Simulation summary

[DFT-LDA] MgW4AlC2 (P-6m2): formation energy = 0.03 eV/atom
[HSE06 hybrid DFT] Ti3Rh5 (P4/mmm): volume per atom = 14.5 Å³/atom [experiment: Ti3Rh5 (Pbam): volume 14.24 Å³/atom (diffraction)]
[MACE-MPA-0+D3(BJ) (machine-learned potential)] AgKH2 (R3m) (remark: without LO-TO splitting): highest Γ-point phonon frequency = 1012 cm-1
[rVV10] Bi3SbTe4I4 (P3m1): formation energy = -0.50 eV/atom
[DFT (PBEsol)] YSc3Ag4 (P4/mmm): electronic DOS in a window of about ±0.2 eV centered on the Fermi energy = 0.782 states/eV per atom, shear modulus (VRH average) = 29.97 GPa, VRH-averaged elastic modulus E = 80.63 GPa, second-order elastic constant C11 = 134.8 GPa, second-order elastic constant C12 = 48.48 GPa, second-order elastic constant C13 = 75.66 GPa
[HSE06 hybrid DFT] Ti4Al3 (P6/mmm), [1-100], [0001] shear strain component = +1.5% (remark: without LO-TO splitting): highest Γ-point phonon frequency = 502 cm-1
[r²SCAN+rVV10] ZrTi2Pd3Zn6 (Imm2): formation energy = -0.45 eV/atom
[HSE06 hybrid DFT] InGa5Sb6 (Pmm2): calculated bandgap = 0.59 eV
[r2SCAN meta-GGA] Sr2CaO2ClBr (I4mm): electron band mass = 0.35 mₑ
[PET-OMat-S (machine-learned potential)] Ca3Fe2PbO9 (P-3m1) (remark: doubtful: it relaxed to a cell whose proportions differ from the given one's by over 8%): volume per atom = 12.8 Å³/atom
[HSE06 hybrid DFT] Zn2SeTe (R3m), +3% biaxial strain in the (0001) plane: calculated bandgap = 1.50 eV [experiment: unstrained ZnSe0.5Te0.5 (alloy, F-43m): band gap 2.3 eV]
[DFT-LDA] AgCu2 (Immm): calculated bandgap = 0.00 eV
[HSE06 hybrid DFT] TaNb3N4O4 (Cm): formation energy = -1.85 eV/atom
[HSE06 hybrid DFT] Heusler LiAg2In (Fm-3m): electronic DOS in a window of about ±0.2 eV centered on the Fermi energy = 0.247 states/eV per atom, mean carrier speed at the Fermi energy = 14.17 10⁵ m/s
[DFT-LDA] Sn2Pb2CGe3 (Pmm2): volume per atom = 24.8 Å³/atom
[HSE06 hybrid DFT] Ta4FeCo (I422) (remark: without LO-TO splitting): highest Γ-point phonon frequency = 277 cm-1